Simulation summary

According to optB88-vdW, LiSr3Ru2O9 (P-3) has a near-Fermi-level density of states (DOS, window half-width ≈ 0.4 eV) of 0.584 states/eV per atom. According to SOGGA11-X, the v_Cs[0] defect in ordered Cs0.5Rb0.5CaBi (P4mm) (24-atom cell) (remark: doubtful: the result may have an error that comes from the set-up or the analysis) has a calculated largest eigenvalue gap in the neighborhood of the Fermi level of 1.326 eV. According to hybrid DFT (HSE06), WMn2Ga (P4/mmm) has a near-Fermi-level density of states (DOS, window half-width ≈ 0.2 eV) of 0.363 states/eV per atom, a spin polarisation of the electronic states near the Fermi level of 32.87 % and a largest on-site spin moment of 3.389 Bohr magnetons. At the DFT (r2SCAN) level, the Si_Ni[0] defect in SrNi2Si2N (I4/mmm) (30-atom cell, from the pure elements) shows an E_f of 1.2 eV. According to HISS, the O_i[0] defect in Sr2GdRuO6 (P2_1/c) (40-atom cell) (remark: not the ground state) has a calculated largest eigenvalue gap in the neighborhood of the Fermi level of 3.120 eV, a calculated HOMO-LUMO gap of 3.120 eV, a total magnetization of the cell of 40 Bohr magnetons and a largest on-site spin moment of 6.909 Bohr magnetons. According to PET-MAD-S 1.6+D3(BJ) (machine-learned potential), MgSnF6 (R-3) (remark: doubtful: it relaxed to a cell whose proportions differ from the given one's by over 8%) has a volume per atom of 13 Å3/atom. At the r²SCAN+D3(BJ) level, the Si_Ga defect in GaS2 (P-1) (1 in 12) shows a calculated largest eigenvalue gap in the neighborhood of the Fermi level of 1.055 eV and a calculated HOMO-LUMO gap of 0.000 eV. According to DFT-PBEsol, SrAg2S2(0001) surface (P-3m1) (6.9 Å film) has an ionization potential (IP) of 4.5 eV. At the DFT (r2SCAN) level, GaSeS (P1) shows an a of 3.783 angstrom, a lattice parameter b of 5.990 angstrom and a unit-cell parameter c of 7.018 angstrom. At the MACE-MPA-0 (machine-learned potential) level, a neutral Fe vacancy in ZrFeCo4 (F-43m) (24-atom cell, from the pure elements) shows an E_f of 1.6 eV. According to SevenNet-l3i5 (machine-learned potential), the v_O[0] defect (site 2 of 2) in AgSbO3 (C2/m) (30-atom cell, from the pure elements) has an E_f of 3.1 eV. At the N12 level, the Al_Si defect in La2RhSi3 (P6/mmm) (1 in 12) shows a near-Fermi-level density of states (DOS, window half-width ≈ 0.4 eV) of 0.475 states/eV per atom. According to DFT (r2SCAN), Co5CuGa4(110) surface (P4/mmm) (8.0 Å film) has a surface energy of 1.6 J/m². At the DFT (r2SCAN) level, Fe2CoPt3(010) surface (Cmmm) (5.7 Å film) shows a near-Fermi-level density of states (DOS, window half-width ≈ 0.2 eV) of 0.744 states/eV per atom, a spin polarisation of the electronic states near the Fermi level of -62.29 % and a largest on-site spin moment of 3.446 Bohr magnetons. According to hybrid DFT (HSE06), the (110) surface of Hf3Zn2 (P4/mmm) (6.8 Å film) has an electron work function of 4.2 eV. According to DFT-PBEsol, Ba4Zn2In(10-11) surface (R-3m) (9.8 Å film) has a surface energy of 0.3 J/m². At the SevenNet-l3i5 (machine-learned potential) level, ScNiGa2 (Cmcm) shows a volume per atom of 16 Å3/atom. Experimentally, ScNiGa2 (Cmcm) has a volume of 15.59 Å³/atom (diffraction). According to DFT (r2SCAN), Li2SrSe2 (P-3m1) has a hole effective mass (harmonic mean over directions) of 0.564 m_0. At the hybrid DFT (HSE06) level, Cr6N2AsP (I-42m) shows a net magnetic moment μ of 0.7 μB/atom. At the HSE06+D3 level, TaNb2Se6H3 (Cm) shows a G_Hill of 31.55 GPa, an E_Hill of 77.44 GPa, a ΔH_mix relative to TaSe2H (R3m) and NbSe2H (R3m) of -0.976 meV/atom and a Poisson's ratio ν_H in the Hill approximation of 0.227. According to DFT-PBEsol, BaTeO4(001) surface (P2_1/c) (20.3 Å film) has an E_vac − E_CBM of 3.0 eV. At the rVV10 level, an atomically thin sheet of MnCoTe2 (P-4m2) (2 layers) (remark: doubtful) shows a cleavage energy E_cl of 0.5 J/m². At the DFT (r2SCAN) level, the W_Ta[0] defect (site 3 of 3) in Ta5WAl2C4 (P-3m1) (48-atom cell) shows a near-Fermi-level density of states (DOS, window half-width ≈ 0.4 eV) of 0.320 states/eV per atom. At the PBEsol+DMFT level, ordered W0.25Mo0.75 (Fm-3m) shows a largest paramagnetic-state d-shell local moment at long times of 0.096 Bohr magnetons, a largest instantaneous d-shell magnetic moment of 1.745 Bohr magnetons and an effective mass enhancement of 1.074.